DFT results

Task: estimate the DFT (r2SCAN) result for Tb2CdS4 in Pnma.
Answer: bulk modulus B_0 66 GPa

Q: What does DFT (r2SCAN) give for CaLu2HfSe6 in C2?
A: The bulk modulus B_0 is 47 GPa.

Task: estimate the r2SCAN+rVV10 result for Cs12(HF)(SH)6(SeH)4Te in Pm.
Answer: bulk modulus B_0 16 GPa

Task: estimate the r2SCAN+rVV10 result for Nb2Se9 in P-1.
Answer: bulk modulus B_0 21 GPa

Task: estimate the r2SCAN+rVV10 result for Ga8BiAs7 in F-43m.
Answer: bulk modulus B_0 69 GPa

Task: estimate the DFT (r2SCAN) result for westerveldite (FeAs).
Answer: bulk modulus B_0 95 GPa
As measured, it has a bulk modulus of 113.5 GPa (orthorhombic MnP-type, powder, 300 K, x-ray diffraction in diamond anvil cell).

Q: What does r2SCAN+rVV10 give for Ba3SrC6 in P21?
A: The bulk modulus B_0 is 54 GPa.

Q: What does DFT (r2SCAN) give for K3B6O10Br in R3m?
A: The bulk modulus B_0 is 58 GPa.

Task: estimate the r2SCAN+rVV10 result for LiBaPt in P4/nmm.
Answer: bulk modulus B_0 40 GPa

Q: What does DFT (r2SCAN) give for LaCoGa in P4/nmm?
A: The bulk modulus B_0 is 58 GPa.

Q: What does r2SCAN+rVV10 give for Ba3PbSe4 in Pm-3m?
A: The bulk modulus B_0 is 43 GPa.

Task: estimate the r2SCAN+U result for MnRh2O4 in Fd-3m.
Answer: bulk modulus B_0 189 GPa

Task: estimate the DFT (r2SCAN) result for VReSi4 in P6422.
Answer: bulk modulus B_0 225 GPa

Task: estimate the r2SCAN+rVV10 result for TiV2MoO10 in P21.
Answer: bulk modulus B_0 45 GPa

Task: estimate the DFT (r2SCAN) result for Rh2Ir3 in I4/mmm.
Answer: bulk modulus B_0 340 GPa

Task: estimate the DFT (r2SCAN) result for SrAl2O4 in Fd-3m.
Answer: bulk modulus B_0 165 GPa

Q: What does DFT (r2SCAN) give for Pd5ZnI in P4/mmm?
A: The bulk modulus B_0 is 107 GPa.

Task: estimate the r2SCAN+rVV10 result for Sc4GeTe4 in P21/m.
Answer: bulk modulus B_0 44 GPa

Task: estimate the r2SCAN+rVV10 result for Sr16Ge3As2Te7 in P1.
Answer: bulk modulus B_0 35 GPa

Task: estimate the r2SCAN+D4 result for Sb3AsTe2 in P-3m1.
Answer: bulk modulus B_0 34 GPa

Q: What does DFT (r2SCAN) give for W4IrC3 in P-6m2?
A: The bulk modulus B_0 is 380 GPa.

Task: estimate the DFT (r2SCAN) result for PdTiF6 in R-3.
Answer: bulk modulus B_0 21 GPa

Q: What does DFT (r2SCAN) give for Zn19Hf3Zr16NbN40 in Cm?
A: The bulk modulus B_0 is 186 GPa.

Q: What does DFT (r2SCAN) give for BeAl2C2 in I-42d?
A: The bulk modulus B_0 is 178 GPa.

Task: estimate the r2SCAN+rVV10 result for KSr3N8 in P4/mmm.
Answer: bulk modulus B_0 63 GPa

Task: estimate the r2SCAN+rVV10 result for CsC6 in R-3m.
Answer: bulk modulus B_0 119 GPa

Task: estimate the r2SCAN+rVV10 result for SrAgSF in P4/nmm.
Answer: bulk modulus B_0 68 GPa

Task: estimate the r2SCAN+rVV10 result for NaSnP in R-3m.
Answer: bulk modulus B_0 41 GPa

Task: estimate the DFT (r2SCAN) result for Sc3SbS6 in C2/m.
Answer: bulk modulus B_0 54 GPa

Q: What does DFT (r2SCAN) give for Ba3SrBi2RhIrO10 in C2?
A: The bulk modulus B_0 is 87 GPa.

Task: estimate the DFT (r2SCAN) result for Ir2B in Pnnm.
Answer: bulk modulus B_0 310 GPa

Task: estimate the DFT (PBEsol) result for Sc3Nb2Si3 in P63/mcm.
Answer: bulk modulus B_0 133 GPa